{"formula": "CsCoCrF6", "sg": "Imma, no. 74", "xc": "r²SCAN+U", "calculated band-gap energy [eV]": 2.86}
{"formula": "ScZrNi", "sg": "P4/mbm, no. 127", "xc": "PBE", "atomic volume [Å³/atom]": 18.8}
{"formula": "AgMnO3", "sg": "R-3, no. 148", "xc": "the learned potential PET-OMATPES, at its own relaxed structure and not DFT's", "equilibrium volume predicted by a machine-learned interatomic potential [Å³/atom]": 11.13, "E_f (MLIP energies, MLIP-relaxed geometries) [eV per atom]": -1.223, "MLIP energy above competing phases (MLIP-relaxed structures) [meV per atom]": 35}
{"formula": "V2WO6", "sg": "P-31m, no. 162", "observed": "V2WO6 (P42/mnm): volume 10.55 Å³/atom (diffraction)", "xc": "r2SCAN", "atomic volume [Å³/atom]": 10.1}
{"formula": "Be2(BO3)(HF2)", "sg": "C2", "xc": "HSE06", "calculated Eg^dir [eV]": 8.32, "density [g cm⁻³]": 2.00, "energy above the lowest-energy combination of other phases [meV per atom]": 58}
{"formula": "MgCuAu8", "sg": "P4/m, no. 83", "xc": "r2SCAN", "shear modulus [GPa]": 24, "elastic modulus (E) [GPa]": 68}
{"formula": "LiCoMnF6", "sg": "P42nm, no. 102", "case": "transition: Néel", "xc": "r²SCAN+U fit to orders, mean field", "molecular-field Néel point (fit to ordered spin states) [K]": 90}
{"formula": "Ti5Hg3Ga", "sg": "P63/mcm, no. 193", "xc": "PBE", "magnetization M [μ_B/atom]": 0.12}
{"formula": "Li3BiF6", "sg": "Pmn21, no. 31", "xc": "HSE06", "calculated Eg^dir [eV]": 6.84}
{"formula": "YTi2Ga4", "sg": "I4/mmm, no. 139", "xc": "PBE", "density [g cm⁻³]": 6.14, "energy above the lowest-energy combination of other phases [meV per atom]": 9, "atomisation energy per atom [eV per atom]": 4.15, "electronic DOS g(EF) [per eV per atom]": 0.77}
{"formula": "SrFe2N3", "sg": "Cc, no. 9", "xc": "r2SCAN", "density [g cm⁻³]": 5.21, "energy above the lowest-energy combination of other phases [meV per atom]": 152, "atomisation energy per atom [eV per atom]": 4.54, "electronic DOS g(EF) [per eV per atom]": 0.19}
{"formula": "Ta2RhIrSn2", "sg": "F-43m", "xc": "HSE06", "calculated Eg^dir [eV]": 1.63}